formula, space group, case, expt., functional, result
Na4IrO4, #87, pressurized to 5 GPa, "Na4IrO4 (tetragonal, I4/m) at ambient pressure: a = 7.184, c = 4.725 Å (300 K, powder XRD)", PBEsol, lattice constant a 6.910 Å; lattice constant c 4.589 Å; density 5.277 g/cm³; mean distance to the nearest neighbour 2.064 Å; shortest distance from Na to its first shell of neighbours 2.263 Å; longest distance from Na to its first shell of neighbours 2.362 Å
SnSi3CGe3, Amm2, -, -, PBEsol, lattice constant a 3.652 Å; lattice constant b 8.222 Å; lattice constant c 9.798 Å; density 4.886 g/cm³; mean distance to the nearest neighbour 2.228 Å; shortest distance from Ge to its first shell of neighbours 2.391 Å
CuHg3S4, #25, (010) in-plane biaxial strain of -1%, -, PBEsol, lattice constant a 3.938 Å; lattice constant b 8.159 Å; lattice constant c 5.636 Å; density 7.278 g/cm³; mean distance to the nearest neighbour 2.385 Å; shortest distance from S to its first shell of neighbours 2.255 Å
GaB2N2P, Cm, at 5 GPa, -, rev-vdW-DF2, lattice constant a 13.99 Å; lattice constant b 2.922 Å; lattice constant c 7.649 Å; density 3.550 g/cm³; mean distance to the nearest neighbour 1.544 Å; shortest distance from Ga to its first shell of neighbours 1.828 Å
Fe3NiO4, #47, (001) in-plane biaxial strain of -1%, -, PBEsol, lattice constant a 2.975 Å; lattice constant b 4.187 Å; lattice constant c 6.045 Å; density 6.400 g/cm³; mean distance to the nearest neighbour 2.094 Å; shortest distance from O to its first shell of neighbours 2.094 Å
GaBN2, #156, -, -, r2SCAN, lattice constant a 2.887 Å; lattice constant c 4.786 Å; density 5.219 g/cm³; mean distance to the nearest neighbour 1.653 Å
ZrTi5N4O6, #8, (001) in-plane biaxial strain of -1%, -, PBE, lattice constant a 9.923 Å; lattice constant b 3.848 Å; lattice constant c 10.05 Å; density 4.178 g/cm³; mean distance to the nearest neighbour 1.971 Å; shortest distance from Zr to its first shell of neighbours 1.994 Å
tetragonal SrHfO3, I4/mcm, -, SrHfO3 (perovskite): density = 7.74 g/cm³ (from unit-cell volume), PBE, lattice constant a 5.796 Å; lattice constant c 8.362 Å; density 7.428 g/cm³; mean distance to the nearest neighbour 2.202 Å; shortest distance from Hf to another atom 2.090 Å
ZrTi4N5, #166, +2% [0001] uniaxial strain, -, PBEsol, lattice constant a 3.009 Å; lattice constant c 37.83 Å; density 5.923 g/cm³; mean distance to the nearest neighbour 2.130 Å; shortest distance from Ti to its first shell of neighbours 2.107 Å; longest distance from Ti to its first shell of neighbours 2.131 Å
PbV2O4, #65, -, -, PBE+U, lattice constant a 6.600 Å; lattice constant b 9.924 Å; lattice constant c 3.348 Å
HfZrTiN3, P3m1, +0.8% uniaxial strain along [11-20], -, PBEsol, lattice constant a 3.139 Å; lattice constant c 7.619 Å; density 9.143 g/cm³; mean distance to the nearest neighbour 2.188 Å; shortest distance from N to its first shell of neighbours 2.137 Å; longest distance from N to its first shell of neighbours 2.288 Å
TiTaMo4, #10, (001) in-plane biaxial strain of -0.75%, -, r2SCAN, lattice constant a 2.786 Å; lattice constant b 4.420 Å; lattice constant c 7.771 Å; density 10.63 g/cm³; mean distance to the nearest neighbour 2.707 Å; shortest distance from Ti to its first shell of neighbours 2.731 Å
Ga2Al3P3As2, #8, (100) in-plane biaxial strain of -3%, -, PBE, lattice constant a 13.14 Å; lattice constant b 3.841 Å; lattice constant c 9.406 Å; density 3.658 g/cm³; mean distance to the nearest neighbour 2.365 Å; shortest distance from Al to its first shell of neighbours 2.350 Å
Mn2Fe3Pt4Ni3, #38, -3% [001] uniaxial strain, -, PBE, lattice constant a 3.772 Å; lattice constant b 16.13 Å; lattice constant c 5.210 Å; density 12.93 g/cm³; mean distance to the nearest neighbour 2.597 Å; shortest distance from Pt to its first shell of neighbours 2.601 Å
SiGe, #156, -, -, PBEsol, lattice constant a 3.911 Å; lattice constant c 12.82 Å; density 3.939 g/cm³; mean distance to the nearest neighbour 2.381 Å; shortest distance from Si to another atom 2.346 Å
Zn2SeTe, #156, -, -, PBEsol, lattice constant a 4.135 Å; lattice constant c 6.796 Å; density 5.566 g/cm³; mean distance to the nearest neighbour 2.492 Å; shortest distance from Zn to its first shell of neighbours 2.442 Å; longest distance from Zn to its first shell of neighbours 2.630 Å
In2Sb2Se3Te3, #44, -, -, r2SCAN, lattice constant a 4.238 Å; lattice constant b 5.992 Å; lattice constant c 22.43 Å; density 6.371 g/cm³; mean distance to the nearest neighbour 2.907 Å; shortest distance from Te to its first shell of neighbours 2.992 Å
ZnGeN2, R3m, -2% uniaxial strain along [0001], -, PBEsol, lattice constant a 3.197 Å; lattice constant c 15.44 Å; density 6.050 g/cm³; mean distance to the nearest neighbour 1.868 Å; longest distance from N to its first shell of neighbours 2.049 Å; mean transverse strain 0.445 %
Y3GaN4, #156, pressurized to 4 GPa, -, PBE, lattice constant a 3.782 Å; lattice constant c 10.30 Å; density 5.108 g/cm³; mean distance to the nearest neighbour 2.153 Å; shortest distance from Ga to its first shell of neighbours 1.951 Å; longest distance from Ga to its first shell of neighbours 1.951 Å
YSc6AlN8, C2/m, +0.8% uniaxial strain along [001], -, PBE, lattice constant a 10.12 Å; lattice constant b 4.558 Å; lattice constant c 9.051 Å; density 4.426 g/cm³; mean distance to the nearest neighbour 2.196 Å; shortest distance from Sc to its first shell of neighbours 2.191 Å
ScGaAl2N4, #156, (0001) in-plane biaxial strain of -0.75%, -, PBEsol, lattice constant a 3.190 Å; lattice constant c 10.43 Å; density 4.059 g/cm³; mean distance to the nearest neighbour 1.922 Å; shortest distance from Ga to its first shell of neighbours 1.947 Å; longest distance from Ga to its first shell of neighbours 1.967 Å
YFe2RhGe2, Cmmm, -, -, PBE, lattice constant a 5.172 Å; lattice constant b 9.597 Å; lattice constant c 3.800 Å
Na5NiSO2, P4/mmm, -, "a = 4.582, c = 8.141 Å (diffraction)", PBEsol, lattice constant a 4.555 Å; lattice constant c 7.993 Å; density 2.380 g/cm³; mean distance to the nearest neighbour 2.187 Å
Pt3NiGeSi3, #6, pressurized to 8 GPa, -, PBEsol, lattice constant a 5.391 Å; lattice constant b 3.528 Å; lattice constant c 5.864 Å; density 11.92 g/cm³; mean distance to the nearest neighbour 2.357 Å; shortest distance from Pt to its first shell of neighbours 2.327 Å
GaAl2Sb3, P3m1, -, -, PBEsol, lattice constant a 4.351 Å; lattice constant c 10.64 Å; density 4.653 g/cm³; mean distance to the nearest neighbour 2.659 Å; shortest distance from Sb to its first shell of neighbours 2.648 Å; longest distance from Sb to its first shell of neighbours 2.672 Å
SrAsFeMnO6, R3, -, -, PBE, lattice constant a 5.527 Å; lattice constant c 13.99 Å; density 4.972 g/cm³; mean distance to the nearest neighbour 1.915 Å
CuCdScO3, P3m1, at 8 GPa, -, r2SCAN, lattice constant a 3.209 Å; lattice constant c 7.507 Å; density 6.671 g/cm³; mean distance to the nearest neighbour 2.152 Å; mean distance from the Sc site to its 6 nearest neighbours 2.133 Å
RuCo2Al, #225, -, -, PBEsol, lattice constant a 5.772 Å; density 8.492 g/cm³; mean distance to the nearest neighbour 2.500 Å
hexagonal BaVSe3, -, magnetic ordering: ferromagnetic, "BaVSe3 (P63/mmc): a = 6.999, c = 5.862 Å (295 K)", PBE, lattice constant a 7.012 Å; lattice constant c 5.980 Å; density 5.546 g/cm³; mean distance to the nearest neighbour 2.715 Å
Bi2TaNbO8, #6, -, -, PBEsol, lattice constant a 4.569 Å; lattice constant b 3.207 Å; lattice constant c 11.39 Å; density 8.156 g/cm³; mean distance to the nearest neighbour 2.040 Å; β of the conventional cell 90.25 °
GeSi11, #156, -, -, r2SCAN, lattice constant a 3.841 Å; lattice constant c 19.07 Å; density 2.601 g/cm³; mean distance to the nearest neighbour 2.358 Å
15R-ZnS, -, -, "a = 3.822, c = 46.79 Å (15R, hexagonal axes); ZnS (phase not stated): density = 4.08 g/cm³ (CVD)", PBEsol, lattice constant a 3.787 Å; lattice constant c 46.47 Å; density 4.205 g/cm³; mean distance to the nearest neighbour 2.320 Å; shortest distance from Zn to another atom 2.319 Å